We ran HSE06 on rhombohedral Ca3Al2O6 [R-3] and found that its calculated energy band gap is 5.25 eV.
When ilmenite CdSnO3 [R-3] is calculated with HSE06+D3, the calculated energy band gap is 2.97 eV. Measurements on CdSnO3 (R-3) find a band gap of 3.07 eV (ilmenite).
When HoFeO3 [Pnma] is calculated with HSE06 (remark: 4f levels left out), the calculated energy band gap is 3.63 eV. In the lab, HoFeO3 (Pnma) shows a band gap of 2.07 eV (orthorhombic GdFeO3-type perovskite, powder, 300 K, UV-Vis-NIR absorption).
When AgCuInGaTe4 [I-4] is calculated with HSE06, the calculated energy band gap is 1.05 eV.
When monoclinic MnCr(PO4)2 [P21/m] is calculated with r2SCAN+U, the calculated energy band gap is 1.47 eV.
We ran HSE06 on triclinic Ag4Mo5O17 [P-1] and found that its calculated energy band gap is 3.27 eV.
When monoclinic NiWO4 [P2/c] is calculated with HSE06, the calculated energy band gap is 4.09 eV. As measured, NiWO4 (P2/c) has a band gap of 3.0 eV (monoclinic wolframite, powder, 300 K, optical absorption).
We ran HSE06 on tetragonal ordered Mg0.4Hg0.2Zn0.4Se [I-4m2] and found that its calculated energy band gap is 1.92 eV.
When rhombohedral CdAlSbTe [R3m] is calculated with DD-RSH-CAM with spin-orbit coupling, the calculated energy band gap is 1.64 eV.
When triclinic KLi3PbO4 [P-1] is calculated with r²SCAN, the calculated energy band gap is 2.09 eV.
When hexagonal SrMg3Ga2 [P6/mmm] is calculated with vdW-DF-cx, the calculated energy band gap is 0.00 eV.
When triclinic Cd2CP2O6Cl2·5H2O [P-1] is calculated with DD-r2SCANH with spin-orbit coupling, the calculated energy band gap is 7.74 eV.